Computed values

crystal & space group & case & theory & remark & atomic volume [Å³/atom] & experiment \\
\hline
antifluorite Li2Te & Fm-3m, No. 225 & - & DFT-r2SCAN & - & 22.9 & volume = 22.93 Å³/atom (diffraction) \\
Li4Fe3CoS8 & R-3m & - & DFT-PBEsol & - & 14.0 & - \\
thenardite (Na2SO4) & Fddd & -1.5% biaxial strain in the (001) plane & DFT-PBEsol & - & 12.5 & unstrained Na2SO4 (Fddd): volume = 12.67 Å³/atom (diffraction) \\
C15 YIr2 & Fd-3m & - & DFT-r2SCAN & - & 17.9 & volume = 17.58 Å³/atom (diffraction) \\
ordered Cd0.4Hg0.4Zn0.2Te & R3m, No. 160 & - & MACE-MPA-0 (machine-learned potential) & - & 35.5 & - \\
Cd4SSe2Te & P3m1 & +1.5% biaxial strain in the (0001) plane & PET-OMat-S (machine-learned potential) & - & 31.0 & - \\
Al2BaO6Sn & P4/mmm, No. 123 & - & rigid-ion Morse (force field) & - & 10.7 & - \\
IrMn & P4/mmm, No. 123 & - & PW91 & doubtful: the run may have ended in a false, metastable or unconverged electronic or spin state & 13.2 & volume = 13.53 Å³/atom (diffraction) \\
Al5As3GaP3 & P3m1, No. 156 & 1 GPa & DFT-r2SCAN & - & 21.4 & - \\
C4K4PdPt & P-3m1, No. 164 & - & DFT-PBEsol & - & 23.4 & - \\
ordered Mg0.5Zn0.5O & P-4m2, No. 115 & 5 GPa & PET-OMAD-S (machine-learned potential) & - & 11.4 & - \\
body-centered cubic Na & - & - & PET-OMAD-S (machine-learned potential) & - & 36.2 & volume = 37.71 Å³/atom (5 K, diffraction) \\
Ge3Sn4 & C2/m, No. 12 & - & DFT-PBE & - & 25.4 & - \\
body-centered cubic V & - & - & SCAN & - & 13.2 & volume = 13.86 Å³/atom (diffraction) \\
rocksalt SY & Fm-3m, No. 225 & - & DFT (LDA) & - & 19.7 & volume = 20.65 Å³/atom (diffraction) \\
CoMnSeTe & P3m1, No. 156 & +0.5% uniaxial strain parallel to [0001] & DFT-PBEsol & - & 16.9 & - \\
ordered La2Hf0.5Ti1.5O7 & R-3m, No. 166 & -1.2% biaxial strain parallel to (0001) & PET-MAD-S 1.6+D3(BJ) (machine-learned potential) & - & 12.9 & - \\
Mo4AlC3 & P63/mmc & +1.5% uniaxial strain along [11-20] & DFT-PBEsol & - & 11.9 & - \\
As2Ga7P5 & R3m, No. 160 & -1.5% biaxial strain parallel to (10-10) & SevenNet-0 (machine-learned potential) & - & 21.2 & - \\
ordered In0.5Al0.5Sb & I-42d, No. 122 & +1% biaxial strain parallel to (001) & PBE+D4 & - & 32.3 & - \\
COPbZr & P3m1, No. 156 & - & DFT (LDA) & - & 18.4 & - \\
ReW3 & Immm, No. 71 & -0.8% uniaxial strain parallel to [010] & EAM (force field) & - & 15.1 & - \\
Ru2CuNi & Pmmm & +3% biaxial strain in the (001) plane & PET-OMat-S (machine-learned potential) & - & 13.0 & - \\
SnGe3 & P3m1 & - & DFT (LDA) & - & 24.9 & - \\